First-principles data

Compound & Symmetry & Case & Method & Remark & Result & experiment \\
\hline
V₃S₄ (trivanadium tetrasulfide) & C2/m, #12 & spins alternating (010) planes & DFT-PBE & - & magnetic moment 0.00 μ_B/atom & - \\
SnZrBa₂O₆ & Fm3̄m, #225 & on the lattice of Sr2ZrSnO6 & DFT (r2SCAN) & - & computed lowest direct bandgap 5.331 eV & unstrained BaZr0.5Sn0.5O3 (alloy, Pm-3m): band gap = 4.2 eV (UV-vis diffuse reflectance at room temperature) \\
GeSi3 & R3m & at 2 GPa & Tersoff (force field) & without LO-TO splitting & highest phonon wavenumber at q = 0 (without LO–TO splitting) 533 cm-1 & Si0.75Ge0.25 (diamond-type random alloy, Fd-3m): highest zone-centre phonon = 502 cm⁻¹ (film, 300 K, Raman scattering) \\
HfS2 & - & sheet, +1% uniaxial strain along a shortest lattice vector & revPBE & - & computed band-gap energy 1.24 eV & - \\
half-Heusler BiNiGd & - & - & DFT-PBE & - & magnetic moment 2.33 μ_B/atom & - \\
AlCoO3 & Pm-3m & - & SevenNet-l3i5 (machine-learned potential) & - & V/N 9.5 Å^3/atom & - \\
ordered Cd₀.₅Zn₀.₅Se & P6₃mc, #186 & +3% biaxial strain in the (0001) plane, other dimensions held & vdW-DF-C09 & - & hole effective mass mh* harmonically averaged over directions 0.196 mₑ & - \\
PdPt₄ & R3̄m, #166 & - & DFT-PBE & without LO-TO splitting & highest phonon wavenumber at q = 0 (without LO–TO splitting) 191 cm-1 & - \\